DFT results

Q: What does PET-OMat-S (machine-learned potential) give for Ni2CoPtSi8 [P4mm]?
A: The Hill shear modulus is 41.22 GPa, the Young's modulus E in the Hill approximation is 113.1 GPa, the single-crystal elastic constant C11 is 215.8 GPa, the single-crystal elastic constant C12 is 94.24 GPa, the single-crystal elastic constant C13 is 126.8 GPa and the single-crystal elastic constant C33 is 196.0 GPa.

Q: What does PET-OMat-S (machine-learned potential) give for NbTa2Si6 [C222]?
A: The Hill shear modulus is 129.0 GPa and the Young's modulus E in the Hill approximation is 311.9 GPa.

Task: estimate the mBJ result for Zn5S4Se [I-4m2] (+2.4% biaxial strain in the (001) plane, other dimensions held).
Answer: direction-averaged hole mass mh (harmonic mean) 0.572 m_e

In the lab, unstrained LiCl (Fm-3m) shows a band gap of 9.4 eV.
Task: estimate the HSE result for rocksalt LiCl (-1% equibiaxial strain in (001)).
Answer: theoretical bandgap energy 8.03 eV

Task: estimate the rigid-ion Morse (force field) result for SnTiSi2O8 [P3] (P3-ordered, unlike-pair fraction 100%).
Answer: total energy minus that of the P3 configuration in which 25% of pairs are unlike -33.62 meV per atom

Q: What does PW91 give for NiPtGeSi [Pmn21] (+1.6% equibiaxial strain in (100))?
A: The density of states N(E) averaged over approximately EF ± 0.2 eV is 0.321 states/eV per atom.

Task: estimate the LAK result for Be4CdS4Te [R3m].
Answer: density of states N(E) averaged over approximately EF ± 0.2 eV 0.105 states/eV per atom

Task: estimate the MACE-MPA-0+D3(BJ) (machine-learned potential) result for AlB5N6 [R32].
Answer: V/N 9.3 Å^3/atom